Formula & Symmetry & System & Method & Remark & Result & measured \\
\hline
triclinic MoOCl4 & P-1, #2 & - & rev-vdW-DF2 & not checked against measurements; has imaginary modes & formation energy from the elements (from solid Mo and O₂ gas and Cl₂ gas) -1.23 eV/atom & - \\
amorphous InGaO_x (In/Ga = 1/1) & - & In atom (neighbours O at 2.05, 2.06, 2.08 and 2.09 Å; nearest metal In at 3.29 Å; 2.22 Å from the defect) at an O vacancy (charge +2; the missing O was bonded to 3 In and 1 Ga; nearest metals In at 2.2 Å, Ga at 2.3 Å, In at 2.5 Å, In at 2.6 Å and Ga at 3.8 Å) & HSE06 ΔSCF on r²SCAN geometries & not checked against measurements; a learned potential made the glass; without the cell's charged background, about 0.2 eV higher per unit of positive charge & In 3d XPS binding energy shift vs. the mean over In atoms in the defect-free film 0.96 eV & - \\
the gas-phase dissociative electron attachment e⁻ + GeF2(NH2)2 → GeF(NH2)2⁻ + F & - & - & r²SCAN-D4//ωB97X-D3(BJ) & not checked against measurements & minimum energy thermochemically required for the reaction at 0 K 3.43 eV & - \\
amorphous multicomponent oxide with In, Ga and Zn cations in a mole ratio of 1:3:2 & - & In atom (neighbours O at 2.04, 2.08, 2.08 and 2.14 Å; H at 2.17 Å; nearest metal Ga at 3.10 Å; 2.17 Å from the defect) at interstitial H (charge 0; as H on metal; nearest metals Zn at 1.6 Å, In at 2.2 Å, Ga at 2.5 Å, Ga at 3.1 Å and Ga at 3.2 Å) & r²SCAN & a learned potential made the glass; the structure isn't a minimum in HSE06; this form is never the stable one in HSE06 & s-orbital spin population in the atom's PAW sphere -0.002 electrons; p component of the local spin magnetization in the PAW sphere -0.002 electrons; l = 2 spin population in the atom's PAW augmentation sphere 0.001 electrons & - \\
non-crystalline Al2O3 & - & reaction Al-O + HF → Al-F + H-O of one molecule with one Al-O bond, a single 1.68 Å bond, picked for its low product energy, between the attacked Al (bound to 4 O) and the leaving O (bound to 2 Al, bond angle 125°) & PBE0-D3(BJ) on r²SCAN+rVV10 geometries & a learned potential made the glass & calculated E_g (Γ point, unreacted cell without the molecule) 6.23 eV & - \\
clean Cu(111) & - & reaction AlMe2(OiPr) → AlMe2* + OiPr* (AlMe2(OiPr) = isopropoxodimethylaluminium), 0.88 nm² slab cell, gas phase at 10 Pa & transition-state theory on optB88-vdW//r²SCAN+rVV10 & r2SCAN+rVV10 missed its lab check on sticking probabilities; with estimated vibrations & log10 of the rate constant from the adsorbed state in s⁻¹ at 250 °C 4.1 & - \\
tetragonal (P42/nmc) ZrO2 with uncompensated vacancies on 1.56% of the O sites & - & stress-free, Zr32O63 cell & r²SCAN+rVV10 & - & average Bader charge of Zr 2.66 e; average Bader charge of O -1.35 e & - \\
Si4O5N2-on-silicon system with (001) substrate orientation & - & N atom (bonded to 3 Si at 1.69 to 1.72 Å; 4.9 Å from the defect's centre; 1.9 Å into the amorphous Si4O5N2 from the interface) at interstitial H (charge -1; 1.4 Å into the Si from the interface) in a stack & PBEsol ΔSCF on HSE06 geometries & atoms' shifts narrowly missed their lab check; one small model of the interface & ΔE_B(N 1s) referenced to the average line position inside the a-Si4O5N2 layer without the defect -1.10 eV; initial-state N 1s CLS vs. the mean line of the defect-free a-Si4O5N2 interior -0.88 eV; final-state contribution to the N 1s core-level shift relative to the mean line inside defect-free amorphous Si4O5N2 -0.22 eV & - \\
YPd2Sn & Fm-3m & - & RPBE & the lattice has imaginary phonons at 295 K in one or more functionals & a 6.863 Å & a = 6.702 Å (diffraction) \\
the fcc Cu(111) / bcc Mo(110) junction & - & listed from the bottom up, matched at 11:9 surface cells, strained by up to 1%, each crystal's close-packed rows turned from the last one's by 5° & GGA-PBEsol & the same calculation in r2SCAN missed its lab check; an idealized interface & W_adh, Mo on Cu 3.84 J/m2 & - \\
monoclinic InGaZnO4 & P2/m, #10 & vacancy–Hf defect pair (VO–HfIn), ordered cation sublattice, In site [6 O, avg. 2.19 Å] and O site [1 Ga + 3 In, avg. 2.15 Å], net moment 0 μB (charge +3) and 1 μB (charge +2) & r²SCAN & one charge is never the lowest (negative U); the pair isn't bound at some charges; such barriers missed their lab check, and real ones can be far lower & ΔE_b for hole capture, q = +2 (classical, from potential energy curves along the configuration coordinate) 0.14 eV & - \\
amorphous In-Ga oxide (In:Ga = 3:1) & - & O atom (neighbours In at 2.08 Å (which has 5 O), In at 2.17 Å (5 O), In at 2.20 Å (6 O), In at 2.43 Å (6 O); 2.42 Å from the defect) at interstitial H (charge -1; as H on metal; nearest metals In at 1.8 Å, In at 1.9 Å, Ga at 2.8 Å, Ga at 3.0 Å and Ga at 3.7 Å) & r²SCAN & not checked against measurements; a learned potential made the glass; usually not the lowest form at this charge; without the cell's charged background, about 0.2 eV higher per unit of positive charge; with the core hole its sign may differ & initial-state ΔBE(O 1s) vs. the O mean in the defect-free film -0.32 eV; initial-state contribution to the O 1s binding energy shift, referenced to the same atom with no defect present -0.73 eV & - \\
the gas-phase dissociative ionization e⁻ + MoOBr2 → MoOBr + Br⁺ + 2 e⁻ & - & - & B2GP-PLYP-D3(BJ)//ωB97X-D3(BJ) & not checked against measurements & minimum energy thermochemically required for the reaction at 0 K 15.58 eV & - \\
the aqueous cleavage of the Si-N bond of Si(OH)3-N(SiH3)2 (a cluster model of silicon nitride) by HF with H3PO4 & - & 3 further explicit waters, etchant at 1 mol/L, its parts already together, associative path & ωB97M-V/SMD//B3LYP-D4 & this method missed its lab check & complexation free energy at 25 °C (reactant complex minus separated reactants) 23.6 kJ mol⁻¹; first transition-state free energy referenced to the reactants at infinite separation (silicon–fluorine bond formation, 25 °C) 58.1 kJ mol⁻¹; ΔG of the first intermediate (adduct) vs. separated reactants at 25 °C 39.1 kJ mol⁻¹; ΔG‡ of TS2 (2 H transfers) measured from the separated reactants at 25 °C 42.1 kJ mol⁻¹; relative Gibbs energy of the adduct INT2 (25 °C, separated reactants as zero) 25.9 kJ mol⁻¹; ΔG(TS3, H transfer) vs. separated reactants at 25 °C 48.0 kJ mol⁻¹ & - \\
two H at a single O vacancy site in amorphous In Ga Zn oxide with In, Ga and Zn in the atomic ratio 2:1:1 & - & - & HSE & a learned potential made the glass; not checked against measurements & spread (1σ) over sites in the smallest single-hop diffusion barrier of H among the cations, charge state 0 0.23 eV; site-to-site variation (1σ) in the lowest single-hop activation barrier for 2 metal–H → metal–H + hydroxyl with net charge 0 0.48 eV & - \\
sphalerite-type GaN with Mg and Si occupying 8.33% and 8.33% of the cation sublattice, respectively & - & zero pressure, one Ga40Mg4Si4N48 SQS & DFT-LDA & not checked against measurements & lattice constant a 4.444 Å & - \\